Computed values

r2SCAN run on tetragonal Nb₃Si finished: volume = 17.0 Å³ per atom; vs observed: volume 16.95 Å³/atom (diffraction)
PET-OMAD-S (machine-learned potential) run on TiAlNb5Ru7 in Amm2, +3% uniaxial strain along [010] finished: volume = 15.1 Å³ per atom
PBE run on lithium palladium hydride (Li₂PdH₄) in I4/mmm, no. 139, -1.5% (001) biaxial strain finished: lowest optical phonon at the zone centre (negative if imaginary) = 214.7 cm⁻¹, mean electronic relative permittivity = 4.904
PET-OMAD-S (machine-learned potential) run on cadmium monoantimonide in Pbca, no. 61, +1% (001) biaxial strain finished: volume = 28.6 Å³ per atom; vs observed: unstrained CdSb (Pbca): volume 28.46 Å³/atom (diffraction)
MACE-MPA-0 (machine-learned potential) run on Sc3InO6 in R3 finished: volume = 12.3 Å³ per atom
SevenNet-0+D3(BJ) (machine-learned potential) run on manganese mercury selenide (MnHgSe₂) in Cm, no. 8, +1% [001] uniaxial strain finished: energy relative to the unstrained cell = 0.224 meV/atom, uniaxial stress, positive in tension = 0.271 GPa
PBE run on ReMoO5 in Cc, at 2 GPa finished: volume = 11.6 Å³ per atom
PBE run on V₂Se₂Te, 2D sheet finished: density of states at the Fermi level = 0.735 states/eV per atom, spin polarisation near the Fermi level = 38.36 %, largest spin moment on one atom = 1.844 μB
PBE run on gold bismuth vanadium oxide (AuBiV₂O₆) in Pmm2, no. 25 finished: magnetic moment = 0.14 μB per atom
PET-OMAD-S+D3(BJ) (machine-learned potential) run on LiAsI4 in C2/m finished: bulk modulus = 23 GPa
vdW-DF-cx run on ordered Ta₀.₅Nb₀.₅N in P-6m2, no. 187, [1-100]–[0001] shear strain: +5.4% finished: density of states within about 0.2 eV of the Fermi level = 0.203 states/eV per atom, mean Fermi velocity = 4.362 10⁵ m/s, energy relative to the unstrained cell = 20.88 meV/atom, shear stress = 11.59 GPa
r2SCAN run on 10H-SiC in P3m1, +1% uniaxial strain along [1-100] finished: lattice constant a = 3.099 Å, lattice constant c = 25.16 Å, density = 3.201 g/cm³, mean distance to the nearest neighbour = 1.888 Å, shortest distance from Si to its first shell of neighbours = 1.887 Å, longest distance from Si to its first shell of neighbours = 1.897 Å; vs observed: unstrained SiC (10H, P3m1): a = 3.08, c = 25.18 Å; unstrained SiC (α (hexagonal), P63mc): density 3.21 g/cm³